Computed values

Within sX-LDA, GaAlPAs (No. 25) ((001)-plane biaxial strain: -2%) is found to have a theoretical E_gap of 1.36 eV.
Within LDA, InPbI3 (No. 63) is found to have a theoretical E_gap of 1.76 eV.
Within r2SCANh, SnSSe (No. 46) (Ima2 site ordering, fraction of unlike pairs = 71%) is found to have a theoretical E_gap of 2.66 eV. In experiments on SnSSe (alloy, P-3m1), the band gap is 1.59 eV (nanostructure, diffuse reflectance).
LiRuO3 (P21/c) was studied in PBEsol (remark: doubtful: the gap is so narrow that the bands may be crossed or inverted), where its theoretical E_gap equals 0.09 eV.